Calculated properties

Calculations on CaNb2S6 (space group C2/m, No. 12) (-3% uniaxial strain along [100]) with DFT-HSE06 yield a calculated min. direct gap of 1.836 eV, a total energy per atom referenced to zero strain of 3.539 meV atom⁻¹ and an applied uniaxial stress (σ > 0 for tension) of -1.413 GPa. With HSE06+D3, we obtain for C5H6N2O5 (space group P-1, No. 2) (at 6 GPa) a calculated min. direct gap of 3.580 eV. Calculations on MgCdSn2O6 (space group R3, No. 146) with mBJ yield a calculated min. direct gap of 3.849 eV. Calculations on CsRbSn2O3 (space group R-3m, No. 166) with r²SCANh yield a calculated min. direct gap of 1.915 eV. Calculations on In5Ga3As8 (space group Pmm2, No. 25) (Pmm2 order with 38% unlike pairs) with revPBE0 yield a calculated min. direct gap of 1.166 eV. With DFT-HSE06, we obtain for InAl3P2SbAs (space group Cm, No. 8) (-2% biaxial strain in the (100) plane) a calculated min. direct gap of 1.699 eV, an orientationally averaged effective hole mass (harmonic average) of 0.258 m_0, a total energy per atom referenced to zero strain of 10.04 meV atom⁻¹ and a mean biaxial stress (tension positive) of -3.385 GPa. Calculations on Te2SeSO8 (space group Cm) (-0.5% uniaxial strain along [010]) with DFT-HSE06 yield a calculated min. direct gap of 4.410 eV. With DFT-HSE06, we obtain for MgZn7O8 (space group P3m1, No. 156) a calculated min. direct gap of 2.787 eV. With DD-RSH-CAM, we obtain for SbNS2Cl6 (space group Immm, No. 71) a calculated min. direct gap of 4.314 eV. Calculations on Sc2CF2 (space group R-3m, No. 166) (+0.75% shear strain between [11-20] and [0001]) with HSE06+D3(BJ) yield a calculated min. direct gap of 2.352 eV. Calculations on BP (space group P63/mmc, No. 194) with GFN1-xTB (tight binding) yield a calculated min. direct gap of 0.826 eV. As measured, BP (F-43m) has a smallest direct gap of 4.25 eV (film, photo- and electroreflectance). Calculations on Cs2PbF2Br4 (space group I4/mmm) (on the lattice of Cs2PbF2Cl4) with optB86b-vdW yield a calculated min. direct gap of 0.776 eV. With DFT-PBEsol, we obtain for Rb2AgNbO4 (space group I-42m, No. 121) (on the lattice of Rb2KNbO4) a calculated min. direct gap of 2.031 eV. With DFT-HSE06, we obtain for InS (space group Pnnm, No. 58) (+0.5% uniaxial strain along [001]) a calculated min. direct gap of 2.662 eV, an orientationally averaged effective hole mass (harmonic average) of 0.684 m_0, a total energy per atom referenced to zero strain of 0.155 meV atom⁻¹ and an applied uniaxial stress (σ > 0 for tension) of 0.365 GPa. In the lab, unstrained InS (orthorhombic, Pnnm) shows a smallest direct gap of 2.58 eV (single crystal, 10 K, optical absorption). With GW (G₀W₀@HSE06), we obtain for LiIn5S4Se4 (space group P-42m, No. 111) a calculated min. direct gap of 2.509 eV. With DFT (LDA), we obtain for wurtzite MgS (space group P63mc) a calculated min. direct gap of 3.335 eV. Calculations on 6H-SiC (space group P63mc, No. 186) (+3.6% shear strain between [11-20] and [1-100]) with DD-RSH-CAM yield a calculated min. direct gap of 4.267 eV. As measured, unstrained SiC (cubic, F-43m) has a smallest direct gap of 6.0 eV (300 K). Calculations on Sr2AgO2Cl (space group R-3m, No. 166) with DFT-PBEsol yield a calculated min. direct gap of 3.092 eV. With HSE12, we obtain for C6H10Se6 (space group C2, No. 5) (at 6 GPa) a calculated min. direct gap of 2.237 eV. Calculations on Zr2HfS2Se4 (space group P3m1, No. 156) with MS-PBEl yield a calculated min. direct gap of 1.183 eV. Calculations on In2GeF6 (space group C2/m) with DFT-HSE06 yield a calculated min. direct gap of 3.624 eV and a median of the energy distribution of optical transitions of 6.090 eV. With DFT-PBEsol, we obtain for BaTl2Se2O8 (space group R-3m, No. 166) a calculated min. direct gap of 3.730 eV. With DFT-PBEsol, we obtain for YPb2TaO6 (space group I4/m, No. 87) (at 6 GPa) a calculated min. direct gap of 2.067 eV. With HSE12s, we obtain for B2SbAs (space group Cm, No. 8) (+2% uniaxial strain along [100]) a calculated min. direct gap of 1.117 eV and an orientationally averaged effective hole mass (harmonic average) of 0.276 m_0. Calculations on W2RuCo2Si4 (space group P3m1, No. 156) with DFT (LDA) yield a calculated min. direct gap of 0.760 eV. With TASK, we obtain for MgAgAlTe3 (space group Cm, No. 8) a calculated min. direct gap of 2.090 eV. With HISS, we obtain for HgCr2O4 (space group I41/amd, No. 141) (-3% biaxial strain in the (100) plane) a calculated min. direct gap of 3.840 eV and a maximum atom-resolved spin moment of 2.478 μB. When HgCr2O4 (Fd-3m) is measured, the ordered moment is 1.74 μB (for Cr, assuming a single magnetic phase, at a low temperature, by neutron diffraction, on a polycrystal). Calculations on NaCdI3 (space group R-3, No. 148) with DFT (LDA) yield a calculated min. direct gap of 2.142 eV. Calculations on ZnHg4Se2Te3 (space group I-4m2, No. 119) (+1% biaxial strain in the (001) plane) with DFT-HSE06 yield a calculated min. direct gap of 0.174 eV. Calculations on Ge3Bi2Te6 (space group R-3m) (+3.6% shear strain between [1-100] and [0001]) with rev-vdW-DF2 yield a calculated min. direct gap of 0.574 eV. Measurements on unstrained Ge3Bi2Te6 (R-3m) find a band gap of 0.24 eV (0 K, intrinsic conductivity against temperature). Calculations on Al5B2P2As5 (space group R3m, No. 160) with DFT-HSE06 yield a calculated min. direct gap of 1.115 eV. Calculations on C6H10Cl4N4Pt (space group P-1, No. 2) (at 1.5 GPa) with r²SCAN+D3(BJ) yield a calculated min. direct gap of 2.720 eV.